Calculated properties

crystal, space group, system, functional, remark, result, observed
MnPt3Ni12, "P4/mmm, #123", -, DFT-LDA, -, density of states within about 0.4 eV of the Fermi level 1.516 states/eV per atom; spin polarisation near the Fermi level -36.20 %; largest spin moment on one atom 3.095 μB, -
Mo2CrRuN4, "P3m1, #156", "P3m1-type order, 4% pairs of dissimilar atoms", GGA-PBEsol, -, density of states within about 0.4 eV of the Fermi level 0.602 states/eV per atom; energy relative to the P-3m1 order with 18% unlike pairs 15.75 meV/atom, -
YbMnSb2, "P4/nmm, #129", uudd state, r²SCAN, 4f moments left out, density of states within about 0.4 eV of the Fermi level 0.403 states/eV per atom; largest spin moment on one atom 3.936 μB, "YbMnSb2 (orthorhombic Pnma): ordered moment = 3.17 μB (single crystal, for Mn, single-crystal neutron diffraction)"
Ca4ZnCu5Al2, "Amm2, #38", -, r²SCAN+D3(BJ), -, density of states within about 0.4 eV of the Fermi level 0.447 states/eV per atom, -
TaV2Nb2Si10, I4/mmm, at 2.5 GPa, OFR2, -, density of states within about 0.4 eV of the Fermi level 0.367 states/eV per atom, -
Nb16CuPt, "Cmmm, #65", "+2.4% (010) biaxial strain, out-of-plane dimension fixed", r²SCAN, -, "density of states within about 0.4 eV of the Fermi level 1.015 states/eV per atom; energy relative to the unstrained cell 23.45 meV/atom; mean in-plane stress, positive in tension 8.332 GPa", -
FePt3, "Cmcm, #63", with the lattice vectors of FeIr3, GGA-PBEsol, -, density of states within about 0.4 eV of the Fermi level 1.038 states/eV per atom; largest spin moment on one atom 3.043 μB, unstrained FePt3 (phase not stated): ordered moment = 3.3 μB (for Fe)
Ti3TaMn4, "Pmmm, #47", -, AM05, -, density of states within about 0.4 eV of the Fermi level 1.102 states/eV per atom, -
Ta12RhAuSb2, "Pmm2, #25", "biaxial ε_∥ = +0.8%, (001) plane", MS-B86bl, -, density of states within about 0.4 eV of the Fermi level 0.819 states/eV per atom, -
CdPbCu4O6, "Pmm2, #25", with the lattice vectors of CaCdCu4O6, r²SCAN, -, density of states within about 0.4 eV of the Fermi level 0.325 states/eV per atom, -
Ti6Nb3FeRu2, "Cmmm, #65", uniaxial strain ε = -3% along [100], GGA-PBEsol, -, "density of states within about 0.4 eV of the Fermi level 0.849 states/eV per atom; energy relative to the unstrained cell 5.083 meV/atom; uniaxial stress, positive in tension -3.381 GPa", -
Mn2FePtNi8, "Cm, #8", -, HSE, -, density of states within about 0.4 eV of the Fermi level 0.195 states/eV per atom; spin polarisation near the Fermi level 8.80 %; largest spin moment on one atom 3.916 μB, -
CoNi2Ag3In6, "Pm, #6", -, GGA-PBEsol, -, density of states within about 0.4 eV of the Fermi level 0.482 states/eV per atom, -
Pd2P, "Cmc2_1, #36", -, GGA-PBEsol, -, density of states within about 0.4 eV of the Fermi level 0.335 states/eV per atom; shear modulus (Hill average) 37.29 GPa; Young's modulus (Hill average) 104.1 GPa; Poisson's ratio (Hill average) 0.396; longitudinal speed of sound in a polycrystal 4.768 km/s; transverse speed of sound in a polycrystal 1.981 km/s, -
Nb2NiAl3, "P6_3/mmc, #194", -, HSE, -, density of states within about 0.4 eV of the Fermi level 0.295 states/eV per atom, -
UPdAs2, "P4/nmm, #129", -, HSE12s, -, density of states within about 0.4 eV of the Fermi level 0.411 states/eV per atom; largest spin moment on one atom 1.891 μB, "ordered moment = 1.69 μB (for U, 8.7 K, neutron diffraction)"
Nb4Ga2BC, "P312, #149", -, OFR2, -, density of states within about 0.4 eV of the Fermi level 0.375 states/eV per atom, -
TiWMo2Si2Ge6, "Imm2, #44", -, DFT-LDA, -, density of states within about 0.4 eV of the Fermi level 0.337 states/eV per atom, -
FePt5, Cmmm, spins alternating (010) planes, r²SCAN, -, density of states within about 0.4 eV of the Fermi level 0.806 states/eV per atom; largest spin moment on one atom 3.509 μB, -
Ta4Al2CN, P312, -, r²SCAN, -, density of states within about 0.4 eV of the Fermi level 0.333 states/eV per atom; energy relative to the P-3m1 order 6.250 meV/atom, -
Sn2HfH8, "C2/m, #12", -, r²SCAN+rVV10, -, density of states within about 0.4 eV of the Fermi level 0.161 states/eV per atom, -
WFePt6, "P4/mmm, #123", -, vdW-DF-cx, -, density of states within about 0.4 eV of the Fermi level 0.927 states/eV per atom; largest spin moment on one atom 3.185 μB, -
ZrTi5S8, "Cmmm, #65", -, GFN1-xTB (tight binding), -, density of states within about 0.4 eV of the Fermi level 2.958 states/eV per atom, -
Ag4InGa, "Cmcm, #63", "biaxial ε_∥ = -1.5%, (100) plane", GGA-PBEsol, -, "density of states within about 0.4 eV of the Fermi level 0.228 states/eV per atom; energy relative to the unstrained cell 4.702 meV/atom; mean in-plane stress, positive in tension -2.930 GPa", -